Na2KSe3 in Amm2; HSE06@PBE; computed Eg^dir 1.835 eV
ZnTe, +1.2% biaxial strain parallel to (001); HSE06; computed Eg^dir 1.613 eV; vs experiment: unstrained ZnTe (F-43m): band gap 2.26 eV (bulk)
graphane (CH) in P-3m1; GW (G0W0 from PBE); computed Eg^dir 5.577 eV
hexagonal LiO; PBE+D3(BJ); computed Eg^dir 2.058 eV; vs experiment: optical gap 3.0 eV (powder, 295 K, UV/Vis diffuse reflectance)
ordered In1.5Ga0.5O3 in R3, (0001)-plane biaxial strain: -3%, cell clamped out of plane; HSE06@PBE; computed Eg^dir 3.417 eV
Hf2TiS3Se3, sheet, +1% biaxial strain in its plane; HSE06; computed Eg^dir 1.625 eV
MgSiNSb in P3m1, -1% strain applied along the [0001] axis; GW (G0W0 from PBE); computed Eg^dir 0.869 eV
cubic ZnS, applied [110]–[001] shear of +3%; HSE06@PBE; computed Eg^dir 3.297 eV; vs experiment: unstrained ZnS (zincblende, F-43m): band gap 3.8 eV (direct)